Computed values

hexagonal Sc$_2$CuGeN$_4$(11-20) surface [No. 187], 8.5 Å thick film / PBE / work function: 3.91 eV
BC$_{15}$, atomically thin sheet, widely separated impurity pair / WC / work function: 5.37 eV
Au, (001) slab, ~10 Å thick, outermost Au replaced by Cu / RPBE / work function: 4.02 eV
Ni(1 1 1) surface, 4.0 Å thick film / LDA / work function: 5.47 eV [lab value: work function = 5.27 eV ((111) face, ultraviolet photoemission)]
monoclinic TiWNi$_4$(1 0 0) surface [No. 12], 7.7 Å thick film / PBEsol / work function: 5.00 eV
B2 RuAl [Pm-3m], (110) surface, 8.4 Å film / PBE / work function: 4.68 eV
orthorhombic PtPdGeSi(1 0 0) surface [No. 31], 5.4 Å thick film / r²SCAN / work function: 4.72 eV
SrLaI$_4$, (001) slab, ~9 Å thick, outermost I replaced by S / PBE / work function: 3.33 eV